Simulation summary

Crystal  Space group  System  measured  Theory  Remark  Result
tetragonal SrAg2Zn2(1 0 0)  P4/nmm, no. 129  4.5 Å thick film  -  optB88-vdW  doubtful  mean density of states in a window of roughly ±0.2 eV centred on EF 0.428 states/eV per atom
orthorhombic ordered Sn0.5Si0.5O2(0 1 0)  Cmmm, no. 65  9.7 Å thick film  -  PBEsol  -  ionization potential (IP) 7.04 eV
monoclinic Fe3Co3PdNi9  Pm, no. 6  point defect Ag_Co (next to 1 Co, 2 Fe, 7 Ni and 2 Pd), on 1 of 6 sublattice sites  -  PBEsol  -  mean density of states in a window of roughly ±0.4 eV centred on EF 1.018 states/eV per atom; DOS spin polarization near EF -54.49 %; net spin magnetisation per cell 36.24 μB; largest single-site spin moment (m_max) 2.781 μB
ScRe2  P63/mmc  -  volume = 17.23 Å³/atom (diffraction)  r²SCAN  -  mean atomic volume 17.1 A^3/atom
trigonal AuInBi  P3m1, no. 156  -  -  PBEsol  -  shear modulus (VRH average) 13.57 GPa; VRH Young's modulus 38.31 GPa; elastic stiffness constant C11 90.88 GPa; elastic stiffness constant C12 63.45 GPa; elastic stiffness constant C13 65.20 GPa; elastic stiffness constant C33 85.16 GPa
orthorhombic Ti2NbSi6  C222, no. 21  -  -  MACE-MPA-0 (machine-learned potential)  -  formation energy per atom -0.57 eV per atom
trigonal Co4NiCu(11-20)  P3m1, no. 156  7.4 Å thick film  -  HSE06  -  computed VBM–CBM gap 0.00 eV
rhombohedral Cs2RbAg3As2  R-3m, no. 166  -  -  r²SCAN  -  mean atomic volume 32.8 A^3/atom
tetragonal Ba2LiAg3InGe3  P-4m2, no. 115  -  -  PBEsol  -  mean density of states in a window of roughly ±0.4 eV centred on EF 0.520 states/eV per atom; energy of mixing ΔE_mix (reference states: Ba2LiAg3In4 and Ba2LiAg3Ge4, both in space group P-4m2) -12.20 meV/atom
tetragonal LaCuCoP2(1 0 0)  I-4m2, no. 119  7.9 Å thick film  -  HSEsol  -  computed VBM–CBM gap 0.00 eV
monoclinic Ba3Mg2Al7  C2/m, no. 12  point defect Li_Mg, on 1 of 6 sublattice sites  -  HSE06  doubtful  ΔE_sub -0.08 eV
rhombohedral La2CoAlO6(11-20)  R-3, no. 148  10.7 Å thick film  -  HSE06  -  computed Eg^dir 3.218 eV
monoclinic TiWO5(0 1 0)  Cm, no. 8  7.6 Å thick film  -  PBEsol  -  computed VBM–CBM gap 2.08 eV
cubic TiPdZn2  F-43m, no. 216  neutral point defect Pd_Zn (next to 4 Pd and 4 Zn), 32-atom cell, chemical potentials of the pure elements  -  LDA  doubtful: it includes the strain energy of another functional's geometry  E_f -0.07 eV
Ta5B2Ge  Fmmm  Zr substituting for Ta (4-fold site), 1 in 20  -  HSE06  -  mean density of states in a window of roughly ±0.4 eV centred on EF 0.293 states/eV per atom
tetragonal V2Cr3  I4/mmm, no. 139  neutral point defect Va_Cr (14-fold site), 25-atom supercell  -  HSE06  -  mean density of states in a window of roughly ±0.4 eV centred on EF 0.610 states/eV per atom
monoclinic Mg6InGa5  C2/m, no. 12  -  -  PET-MAD-S 1.6 (machine-learned potential)  -  shear modulus (VRH average) 20.35 GPa; VRH Young's modulus 53.95 GPa; νH 0.326; aggregate compressional wave velocity VP 4.234 km/s; polycrystalline shear wave velocity 2.152 km/s; Debye temperature derived from elastic moduli 268.2 K
rhombohedral La2NiCuO6  R-3, no. 148  -  -  r²SCAN  -  formation energy per atom -2.37 eV per atom
trigonal ordered Hf0.5Ti1.5BiP  P3m1, no. 156  -  -  MACE-MPA-0 (machine-learned potential)  -  elastic stiffness constant C44 98.77 GPa; νH 0.276; aggregate compressional wave velocity VP 4.699 km/s; polycrystalline shear wave velocity 2.613 km/s; Debye temperature derived from elastic moduli 322.4 K
tetragonal La2NiIn10  I4/mmm, no. 139  neutral point defect v_La, 26-atom cell, chemical potentials of the pure elements  -  optPBE-vdW  doubtful: it includes the strain energy of another functional's geometry  E_f 1.87 eV
Hf3Zr3AuSb2  P-62m  -  -  PBEsol  -  mean density of states in a window of roughly ±0.2 eV centred on EF 0.588 states/eV per atom; shear modulus (VRH average) 66.43 GPa; VRH Young's modulus 170.6 GPa; elastic stiffness constant C11 224.6 GPa; elastic stiffness constant C12 93.22 GPa; elastic stiffness constant C13 95.92 GPa
monoclinic Zr2RhAu6(0 0 1)  C2/m, no. 12  18.7 Å thick film  -  r²SCAN  -  surface energy σ 1.55 J/m^2
Cr2Ni5Rh  I4/mmm  -  -  PET-OMat-S (machine-learned potential)  -  compression modulus 195 GPa
tetragonal ordered Y3In0.75Al0.25  P4/mmm, no. 123  neutral point defect In_Y (site 5 of 5), 32-atom supercell  -  r²SCAN  -  mean outward NN displacement Δr around the defect -0.012 angstrom; greatest distance moved by any host atom 0.596 angstrom